Calculated properties

MgO in F-43m was studied in GGA-PBEsol, where its cell volume per atom equals 11.9 Å^3/atom. Measurements on MgO (Fm-3m) find a volume of 9.35 Å³/atom (300 K, diffraction).
PdPtSi in P-62m, no. 189 was studied in PET-OMat-S (machine-learned potential), where its cell volume per atom equals 14.8 Å^3/atom.
A sheet of Sn3S4Se2 was studied in PBE0@PBE (remark: doubtful), where its valence band maximum below the vacuum level equals 6.97 eV.
Within WC, AlInO3 in I4/mcm, no. 140 is found to have a calculated band gap Eg of 0.70 eV.
Al2SeS in P-6m2 was studied in PBE+D3(BJ) (remark: without LO-TO splitting), where its highest optical phonon frequency at Γ equals 483 cm-1.
N2NaNb in R-3m, no. 166 was studied in GGA-PBE, where its cell volume per atom equals 12.1 Å^3/atom.
Within LAK, ordered GaSbS1.5Te1.5 in Cm, no. 8 is found to have a calculated band gap Eg of 0.24 eV.
Within GFN1-xTB (tight binding), Co2Ni2GeSi3 in Pm is found to have a cell volume per atom of 13.0 Å^3/atom.
Sb2Se2Te in R-3m, no. 166 was studied in PBE+D4, where its cell volume per atom equals 28.1 Å^3/atom. Experiment gives Sb2Se2Te (R3m) a volume of 28.79 Å³/atom (diffraction).
ZnTiO3 in Pm-3m (on the lattice of CdTiO3) was studied in GGA-PBEsol, where its calculated band gap Eg equals 0.00 eV. Measurements on unstrained ZnTiO3 (R-3) find a band gap of 3.1 eV.
Within GLLB-SC, O2PbSn in P4mm, no. 99 is found to have a directional harmonic mean hole mass ⟨1/mh*⟩⁻¹ of 2.172 m_e.
TiMnRh6 in P63/mmc was studied in GGA-PBE, where its maximum atom-resolved spin moment equals 2.930 μB.
ordered In1.5Al0.5O3 in R3, no. 146 (+1.5% equibiaxial strain in (11-20)) was studied in revTPSS, where its calculated band gap Eg equals 1.68 eV.
Within GGA-PBEsol, MoN (molybdenum mononitride) in P63/mmc, no. 194 is found to have a C33 of 812.1 GPa and a C44 of 241.1 GPa.
Within HSE06@PBE, ordered Mg0.5Zn0.5Te0.25Se0.75 in Fmm2, no. 42 (-1.5% equibiaxial strain in (001)) is found to have a calculated direct band gap of 2.393 eV.
rutile-type ZrO2 in P42/mnm was studied in PET-MAD-S 1.6 (machine-learned potential), where its cell volume per atom equals 12.9 Å^3/atom. Experiment gives ZrO2 (P21/c) a volume of 11.72 Å³/atom (diffraction).
β-gallium(II) sulfide was studied in PBE+D3(BJ), where its cell volume per atom equals 21.5 Å^3/atom. When it is measured, the volume is 21.57 Å³/atom (diffraction).
Within MACE-MPA-0 (machine-learned potential), Ge2O8ScTa in I-4, no. 82 is found to have a C44 of 54.57 GPa, a Poisson's ratio (Hill) of 0.327, a longitudinal sound velocity vl (polycrystalline) of 6.768 km/s, an aggregate shear-wave velocity VS of 3.429 km/s and an elastic Debye temperature θD of 525.3 K.
Within DFT-LDA, N3NbTa2 in R32, no. 155 (-0.8% equibiaxial strain in (10-10)) is found to have an E(ε) − E(0) of 3.780 meV/atom and an avg. in-plane stress (+ = tension) of -6.902 GPa.
LaMn3Si2 in P6/mmm (spins ferromagnetic) was studied in DFT-LDA, where its cell volume per atom equals 14.9 Å^3/atom.
La2O6ScTi in P4/mmm, no. 123 was studied in MACE-MPA-0 (machine-learned potential), where its cell volume per atom equals 12.9 Å^3/atom.
Within GGA-PBEsol, Cd2HgMgO6Zn2 in Cm, no. 8 is found to have a cell volume per atom of 14.1 Å^3/atom.
Within GGA-PBEsol, WMo3N4 in P63mc (-1% biaxial strain in the (0001) plane) is found to have a calculated band gap Eg of 0.00 eV.
Within rSCAN, ordered Ge0.3125Si0.6875 in Pm, no. 6 (+2% equibiaxial strain in (010), other strain components zero) is found to have a calculated band gap Eg of 0.36 eV.
Mg3ZnO4 in Imm2 was studied in rSCAN, where its directional harmonic mean hole mass ⟨1/mh*⟩⁻¹ equals 1.999 m_e.
Within r2SCAN meta-GGA, Al2BeP2S in P-6m2, no. 187 (in the BeSc2P2S lattice) is found to have a conduction-band effective mass of 0.45 m_e.
CoFeMn2 in P4mm, no. 99 (-1.5% equibiaxial strain in (110)) was studied in GGA-PBE, where its strain perpendicular to the (110) plane equals 0.997 %.
AgCrTe2 in P-3m1, no. 164 was studied in AM05 (remark: doubtful: it includes the strain energy of another functional's geometry), where its formation energy from the elements equals 0.00 eV/atom.
Within GGA-PBEsol, Ti2Pt2GeSi in P-4m2 (-0.75% biaxial strain in the (001) plane) is found to have a lowest optical phonon frequency at Γ (imaginary shown as negative) of 113.6 cm-1.
BiSbTe3 in Cm was studied in PBE+D3(BJ), where its average distance from the Te site to its first coordination shell equals 3.052 Å.
Within GGA-PBEsol, Cu3Rh in Cmme, no. 67 (in the CoCu3 lattice) is found to have an average distance from each atom to its closest neighbor of 2.397 Å and an average of the 14 shortest interatomic distances from the Rh site of 2.673 Å.
Within rVV10, As2Ge2Te5 in P-3m1, no. 164 (remark: doubtful: the k-points may have missed a band edge, or a crossing of bands) is found to have a calculated band gap Eg of 0.32 eV.